Calculated properties

[DFT (PBE)] PdTe2 in Pa-3, neutral Te vacancy, 24-atom cell (remark: doubtful): calculated ε(lowest unoccupied) − ε(highest occupied) = 0.000 eV
[r2SCAN meta-GGA] In2GaSb3 in Imm2, (100) surface, 9.0 Å film: EA = 3.86 eV
[MS2] ZrSn3O8 in Immm, V(O)⁰ defect (site 3 of 3), 24-atom cell, from the pure elements (remark: doubtful: it includes the strain energy of another functional's geometry): E_f = 4.59 eV
[DFT (PBE)] SnGeSiN4, (100) film, about 14 Å thick (on the ordered crystal's own axes), with Pb for the outermost Sn: E_vac − E_VBM = 5.18 eV
[PET-OMAD-S (machine-learned potential)] YTeF in R-3m: average volume per atom = 23.6 Å^3/atom
[PET-OMat-S+D3(BJ) (machine-learned potential)] NaAgO in I4/mmm, Li(i)⁰ defect, 36-atom cell, from the pure elements: E_f = -1.45 eV
[PET-OMat-S (machine-learned potential)] Mn2CuAuIn8 in P422 (remark: not the ground state): formation enthalpy = 0.00 eV/atom
[SevenNet-l3i5 (machine-learned potential)] Co3Ga in P63/mmc, (0001) surface, 6.1 Å film: γ_surf = 1.76 J/m^2
[r2SCAN+rVV10] IrCoGeSi in P21, (100) surface, 9.2 Å film: electron work function = 4.69 eV
[r2SCAN meta-GGA] HfZrTiN3 in P3m1, Bi(Ti) defect, 1 in 4: a = 3.211 Å, lattice parameter c = 7.841 Å, mean dopant–neighbour distance over the 6 closest atoms = 2.358 Å, change in average atomic volume = 5.407 %
[MACE-MPA-0 (machine-learned potential)] LaYNb2O8 in P2: compression modulus = 136 GPa
[r2SCAN meta-GGA] Sn4Ge3 in C2/m, (001) surface, 18.5 Å film: electron work function = 4.27 eV
[HSE06 hybrid DFT] NaSnN in P63mc, Sb(Sn) defect, 25% Sb: calculated largest eigenvalue gap in the neighborhood of the Fermi level = 0.853 eV, calculated ε(lowest unoccupied) − ε(highest occupied) = 0.000 eV
[DFT (PBE)] CaGa2GeTe in P63mc, (11-20) surface, 4.2 Å film: E_vac − E_VBM = 4.24 eV
[PBE+D4] Ba2TeSe in P4/mmm: average volume per atom = 39.3 Å^3/atom
[DFT-LDA] InBi in P4/nmm, (001) surface, 19.6 Å film (remark: doubtful): average DOS within approximately ±0.2 eV of the Fermi level = 0.350 states/eV per atom
[r2SCAN meta-GGA] Si8Ge7S in Cm, close pair (remark: doubtful: it includes the strain energy of another functional's geometry): pairwise interaction energy ΔE_int (positive = repulsive) = -1.118 eV
[revTPSS] AsP in R3m: calculated energy gap = 0.00 eV [expt.: AsP (alloy, Cmce): band gap = 0.23 eV (FTIR absorption)]
[PW91] SnSiO4 in Pc, N(O) defect (site 3 of 4), 6.25% N (remark: doubtful): calculated largest eigenvalue gap in the neighborhood of the Fermi level = 1.697 eV
[r2SCAN meta-GGA] HfSnO4 in Pmma: calculated energy gap = 3.40 eV
[HSE06@PBE] wurtzite AlN, (11-20) surface, 9.4 Å film: calculated energy gap = 4.30 eV [expt.: bulk AlN (2H, P63mc): band gap = 6.2 eV (direct)]
[DFT (PBEsol)] ZrO2 in P42/nmc, Y(Zr) defect, 1 in 8: a = 3.623 Å, lattice parameter c = 5.167 Å, mean dopant–neighbour distance over the 4 closest atoms = 2.272 Å, change in average atomic volume = 1.975 %
[DFT (PBE)] Fe in I4/mmm, B(i)⁰ defect, 32-atom cell: largest host-atom relaxation distance = 0.184 Å
[revPBE] CuAl4 in Immm, (001) surface, 14.0 Å film: electron work function = 3.86 eV